Measurements on O5Ta2 (Amm2) find a band gap of 4.0 eV (powder, diffuse reflectance). When tetragonal O5Ta2 (space group I-4m2) is calculated with DFT-HSE06, the theoretical minimum direct energy gap is 2.06 eV.

When FeBe4Ga (space group F-43m) is calculated with PBEsol+DMFT at 600 K with a fixed double counting, paramagnetic, the theoretical paramagnetic-phase band gap from dynamical mean-field theory is 0.0 eV, the ratio of the DMFT effective mass to the band mass is 1.5, the coefficient of the T-linear electronic heat capacity per formula unit in DMFT is 13.5 mJ/(mol K²), the largest DMFT instantaneous on-site magnetic moment (z component) is 1.70 μB and the largest long-time local moment (z component, paramagnetic DMFT) is 0.5 μB.

When rhombohedral AlCl7CsGd (space group R-3) is calculated with DFT-r2SCAN, the highest magnetic moment on any atom is 6.95 μB, the saturation magnetisation μ_0M_s is 0.00 T and the energy advantage of parallel spin alignment over the best alternative arrangement is -2 meV per magnetic atom.

When tetragonal Li2Mn2OS2 (space group I4/mmm) is calculated with DFT-r2SCAN, the atomic volume is 15 A^3/atom.

We ran HSEsol on monoclinic BiBr3O3Sr3 (space group Cm) and found that its theoretical Eg is 4.9 eV.

We ran DFT-r2SCAN on hexagonal InLa2 (space group P63/mmc) and found that its atomic volume is 33 A^3/atom.

We ran r2SCAN+rVV10 on monoclinic CuNaS3Si (space group P21) and found that its ΔHf is -0.8 eV/atom.

When hexagonal Co2Y (space group P6/mmm) (double counting: fixed, kelvin: 600) is calculated with PBEsol+DMFT at 600 K with a fixed double counting, the magnetic-ion PDOS normalized to the total DOS at the poorer DMFT gap edge (0 when the gap is absent or determined by a wide band) is 0.0 %.

Experimentally, CsF3Sn (P21/c) has a volume of 22.72 Å³/atom (296 K, diffraction). When rhombohedral CsF3Sn (space group R3m) is calculated with r2SCAN+rVV10, the atomic volume is 22 A^3/atom.

Experiment gives InS (Pnnm) a density of 5.18 g/cm³. We ran r2SCAN+rVV10 on rhombohedral InS (space group R-3m) and found that its crystal density is 5.22 g/cm³ and its cohesion energy is 3.47 eV/atom.

We ran a fit to the RPA's screening (on r2SCAN's bands) on orthorhombic H4InRb2Tl (space group Amm2) and found that its reciprocal screening length is 1.00 Å⁻¹.

When tetragonal Ge2NaSn3 (space group P-421m) is calculated with DFT-r2SCAN, the magnetization M is 0.0 μB per atom.